{"compound": "monoclinic Ra2P2Se6", "space_group": "P2_1/c", "method": "r2SCAN+rVV10", "orientation-averaged dn/dp [10⁻³ per GPa]": 58.74, "maximum stress-optic coefficient [per TPa]": 37.81, "maximum M_2 (longitudinal acoustic mode) [10⁻¹⁵ s³/kg]": 159.9, "maximum n⁷p²/(ρv) for Brillouin scattering [10⁻⁹ m² s/kg]": 1772.9}
{"compound": "B3PS2", "space_group": "R3m", "method": "HSE", "volume per atom [A^3/atom]": 14.1}
{"compound": "cubic GaTl2LiF6", "space_group": "Fm-3m", "method": "DD-RSH-CAM with spin-orbit coupling", "calculated VBM–CBM gap [eV]": 6.63}
{"compound": "hexagonal Tl2Ge4O9", "space_group": "P6_3/m", "method": "r²SCAN", "conduction-band effective mass [m_e]": 0.70}
{"compound": "tetragonal MnKTe2", "space_group": "I-4m2", "method": "HSE", "calculated VBM–CBM gap [eV]": 0.00}
{"compound": "tetragonal Mg2CaSbN", "space_group": "P4/mmm", "method": "r2SCAN, of the electrons alone, at long wavelengths", "index of refraction": 3.547, "birefringence magnitude": 0.071}
{"compound": "hexagonal Tl3BO3", "space_group": "P6_3/m", "method": "r²SCAN", "volume per atom [A^3/atom]": 20.1, "experimental value": "volume = 20.09 Å³/atom (diffraction)"}
{"compound": "rhombohedral perovskite NiLaO3", "method": "r²SCAN", "calculated VBM–CBM gap [eV]": 0.00, "experimental value": "band gap = 0 eV (a metal, no gap)"}
{"compound": "Bi2O2Se", "space_group": "I4/mmm", "method": "a symmetry test for piezoelectricity", "absolute c-axis piezoelectric strain coefficient d_33 [pC/N]": 0.0, "maximum piezoelectric coupling k² of a plate's thickness-extension mode [%]": 0.0, "largest longitudinal piezoelectric strain constant d_33* [pC/N]": 0.0, "e_33,max [C/m2]": 0.00, "largest longitudinal piezoelectric voltage constant (g_33,max) [mV m/N]": 0, "hydrostatic piezoelectric charge coefficient [pC/N]": 0.0}
{"compound": "CsAu(IO3)4", "space_group": "P1", "method": "GGA-PBEsol", "volume per atom [A^3/atom]": 17.3, "experimental value": "CsAu(IO3)4 (C2): volume = 17.16 Å³/atom (293 K, diffraction)"}
{"compound": "tetragonal CuRhZr4", "space_group": "I422", "method": "isotropic Eliashberg theory in PBEsol", "superconducting transition temperature from isotropic Eliashberg theory [K]": 7.2}
{"compound": "orthorhombic RhAsS", "space_group": "Pmn2_1", "method": "r²SCAN", "formation energy from the elements [eV atom⁻¹]": -0.71}
{"compound": "tetragonal ErB2C2", "space_group": "P4/mbm", "method": "isotropic Eliashberg theory in r2SCAN", "superconducting transition temperature from isotropic Eliashberg theory [K]": 3.2}
{"compound": "orthorhombic CoKRbH5", "space_group": "Pmmm", "method": "r²SCAN", "net magnetization [Bohr magnetons per atom]": 0.00}
{"compound": "hexagonal BiPdSr", "space_group": "P6_3/mmc", "method": "r²SCAN", "maximum on-site magnetic moment [Bohr magnetons]": 0.05, "saturation magnetization [T]": 0.02, "magnitude of the spin polarization at the Fermi level [%]": 35}
{"compound": "tetragonal HgPt5As", "space_group": "P4/mmm", "method": "r²SCAN", "volume per atom [A^3/atom]": 16.6}
{"compound": "monoclinic Ag2Tl3SbTe4", "space_group": "C2/m", "method": "r2SCAN+rVV10", "net magnetization [Bohr magnetons per atom]": 0.00}
{"compound": "α-Si3N4", "method": "HSE", "formation energy from the elements [eV atom⁻¹]": -1.19, "experimental value": "formation enthalpy = -850.9 kJ/mol (α)"}
{"compound": "tetragonal Ni2FeP2", "space_group": "P-4m2", "method": "r²SCAN", "density ρ [g/cc]": 6.66, "decomposition energy (negative if stable) [meV per atom]": 115, "energy of cohesion [eV atom⁻¹]": 4.53, "N(E_F) [per eV per atom]": 0.19}
{"compound": "ScNbAs2", "space_group": "I41/amd", "method": "r²SCAN", "net magnetization [Bohr magnetons per atom]": 0.00}
{"compound": "orthorhombic LiNaI2", "space_group": "Pmn2_1", "method": "r2SCAN, of the electrons alone, at long wavelengths", "index of refraction": 1.690, "birefringence magnitude": 0.049}
{"compound": "triclinic Sn2GaTlSe6", "space_group": "P1", "method": "r2SCAN with spin-orbit coupling", "r²SCAN spin-splitting energy ΔE at the VBM [meV]": 22, "r2SCAN Rashba coefficient α_R at the valence band maximum [eV Å]": 0.16, "uniaxial share of the spin texture around the valence band maximum, calculated with r2SCAN [%]": 59, "r2SCAN overall share of valence-band-edge spins along a single axis [%]": 57, "r²SCAN spin-splitting energy ΔE at the CBM [meV]": 26}
{"compound": "tetragonal CdNaAs", "space_group": "P4/nmm", "method": "r2SCAN+rVV10", "volume per atom [A^3/atom]": 23.2, "experimental value": "CdNaAs (Pnma): volume = 22.71 Å³/atom (diffraction)"}
{"compound": "Ca3Ga4As", "space_group": "R-3m", "method": "r²SCAN", "transport spin polarisation P_t (negative for minority spin) [%]": 0.0, "lowest plasma frequency ω_p along any direction [eV]": 1.78, "largest principal plasma frequency [eV]": 2.34, "resistivity scaling figure of merit ρ_0 × λ [10⁻¹⁶ Ω m²]": 34.6, "best-axis resistivity scaling figure of merit ρ_0 × λ [10⁻¹⁶ Ω m²]": 30.6, "ρλ along the worst axis [10⁻¹⁶ Ω m²]": 47.0}